Simulation summary

- hexagonal dilithium peroxide in #194, -1% uniaxial strain along [11-20]: r²SCAN average volume per atom 7.9 Å^3/atom; vs observed: unstrained LiO (P63/mmc): volume 8.47 Å³/atom (diffraction)
- Fe5NiGa2 in #139: HSE average volume per atom 12.9 Å^3/atom